We ran DFT-PBEsol on MgCd₂ZnSSe₃ in #6 and found that its lowest zone-center optical phonon frequency (negative if imaginary) is 31.29 cm-1. When Sr₂HgO₃ in #166 is calculated with SCAN+rVV10 (remark: doubtful), the electron band mass is 0.95 m_e. We ran N12 on Be₂SnPbPAs₃ in #1 and found that its density of electronic states g(E) within roughly 0.4 eV on either side of the Fermi level is 0.054 states/eV per atom and its Be₂Sn₂PAs₃–Be₂Pb₂PAs₃ mixing energy (C2 endmembers as reference) is 1.718 meV atom⁻¹. When rock-salt InN is calculated with GAM, the density of electronic states g(E) within roughly 0.2 eV on either side of the Fermi level is 0.152 states/eV per atom and the avg. Fermi velocity vF is 2.627 10⁵ m/s. We ran DFT-r2SCAN on γ-Ge₃N₄ and found that its lowest zone-center optical phonon frequency (negative if imaginary) is 155.2 cm-1. When GaAl₂PAs₂ in #119 (under uniaxial strain of +2% in the [001] direction, other dimensions fixed) is calculated with PET-MAD-S 1.6 (machine-learned potential), the ΔE vs. the undeformed cell is 2.907 meV atom⁻¹ and the σ_uniaxial (tensile > 0) is 2.104 GPa. When kawazulite (Bi₂Te₂Se) is calculated with GFN1-xTB (tight binding), the cell volume per atom is 28 A^3/atom. When CoNi₃ in #166 is calculated with DFT-r2SCAN, the magnetization M is 1.0 μ_B/atom. In the lab, CoNi3 (alloy, Fm-3m) shows a saturation moment per atom of 0.9625 μB (magnetic induction). When Sc₂MoAl₂Ga in #12 is calculated with SCAN+rVV10, the calculated VBM–CBM gap is 0.0 eV. We ran DFT (LDA) on InAlSb₂ in #160 (remark: without LO-TO splitting) and found that its highest optical phonon frequency at Γ is 323 cm-1. When B2 SrTe is calculated with RPA@r2SCAN, the formation enthalpy is -1.8 eV atom⁻¹. When SnZn4Se5 in Imm2 is calculated with DFT-HSE06, the formation enthalpy is -0.7 eV atom⁻¹.